We ran rev-vdW-DF2 on orthorhombic FeNbGe2 in Pmmn (+−+− spin arrangement) and found that its largest local magnetic moment (spin contribution) is 1.768 μB and its energy relative to the FM-initialized state is 300.5 meV per Fe atom.

We ran DFT-HSE06 on rhombohedral NiRhF6 in R-3 and found that its largest local magnetic moment (spin contribution) is 1.781 μB.

When Sr2CrTaO6 in I4/m is calculated with DFT-HSE06 (remark: not the ground state), the largest local magnetic moment (spin contribution) is 2.807 μB and the median optical transition energy is 9.713 eV.

We ran DFT-PBEsol on rhombohedral CoPtF6 in R-3 and found that its largest local magnetic moment (spin contribution) is 2.603 μB.

We ran MS0 on In2Ga2ZnCuO8 in Pm and found that its largest local magnetic moment (spin contribution) is 0.728 μB.

When triclinic CuMnO2 in P-1 (-0.5% strain applied along the [100] axis) is calculated with PBEsol+U, the largest local magnetic moment (spin contribution) is 3.800 μB. Experimentally, unstrained CuMnO2 (triclinic low-temperature crednerite (C-1 setting), P-1) has an ordered moment of 3.03 μB (for Mn, 4 K, neutron powder diffraction).

When orthorhombic K2CoTe2 in Ibam (FM ordering) is calculated with DFT-r2SCAN, the largest local magnetic moment (spin contribution) is 2.310 μB.

We ran HISS on monoclinic Sr2UCu2S5 in C2/m (+2% strain applied along the [001] axis) and found that its largest local magnetic moment (spin contribution) is 1.881 μB.

When MnPtO4 in C2/m is calculated with mBJ, the largest local magnetic moment (spin contribution) is 2.574 μB.

When rhombohedral Y2MnZrS6 in R3 (+0.8% (10-10) biaxial strain) is calculated with DFT-r2SCAN, the largest local magnetic moment (spin contribution) is 4.418 μB, the energy difference ΔE with respect to the unstrained lattice is 0.879 meV per atom and the average of the two in-plane principal stresses (tension taken as positive) is 0.799 GPa.

When trigonal MnCr2O8 in P-3 (up-up-down magnetic order) is calculated with DFT (LDA), the largest local magnetic moment (spin contribution) is 2.182 μB and the relative total energy (ferromagnetic start = 0) is 4.002 meV per Mn atom.

We ran DFT (LDA) on rosiaite-type NiSb2O6 in P-31m and found that its largest local magnetic moment (spin contribution) is 1.601 μB. In the lab, NiSb2O6 (P42/mnm) shows an ordered moment of 1.6 μB (for Ni, 1.5 K, neutron powder diffraction).

When tetragonal VSn4 in I-42m (-1% strain applied along the [100] axis) is calculated with DFT-r2SCAN (remark: doubtful), the largest local magnetic moment (spin contribution) is 1.937 μB.

When tetragonal Nb2CoIrPt8 in P-4m2 is calculated with OFR2, the largest local magnetic moment (spin contribution) is 1.986 μB.

We ran DFT (LDA) on monoclinic CoNb2O6 in C2/m and found that its largest local magnetic moment (spin contribution) is 2.550 μB.

When orthorhombic Ca3MnN3 in Cmcm is calculated with DFT-HSE06 (remark: not the ground state), the largest local magnetic moment (spin contribution) is 1.966 μB.